When Co (Fm-3m) is measured, the saturation moment per atom is 1.7 μB (close-packed cubic).
Task: estimate the revPBE result for Co (Fm-3m).
Answer: net spin moment 1.68 μ_B/atom

Task: estimate the DFT (LDA) result for WVS4 (P-6m2).
Answer: net spin moment 0.03 μ_B/atom

In the lab, Fe0.5Ni0.5 (alloy, Fm-3m) at ambient pressure shows a saturation moment per atom of 1.69 μB (experimental value quoted from Swartzendruber et al.).
Q: What does DFT-PBE give for NiFe (Pm-3m) (under 7.5 GPa)?
A: The net spin moment is 1.72 μ_B/atom.

Task: estimate the DFT-PBEsol result for Sr3Ru2SnO9 (Cmmm).
Answer: net spin moment 0.27 μ_B/atom

Task: estimate the DFT-r2SCAN result for CoNiTi2O6 (R3).
Answer: net spin moment 0.00 μ_B/atom

Q: What does DFT (LDA) give for L12 Fe3Ga (Pm-3m) (+1.5% [001] uniaxial strain)?
A: The net spin moment is 1.67 μ_B/atom.

Task: estimate the DFT-PBEsol result for Ba2NaRuO6 (Fm-3m).
Answer: net spin moment 0.03 μ_B/atom

Q: What does DFT-r2SCAN give for Ba3VCr2O9 (P63/mmc)?
A: The net spin moment is 0.33 μ_B/atom.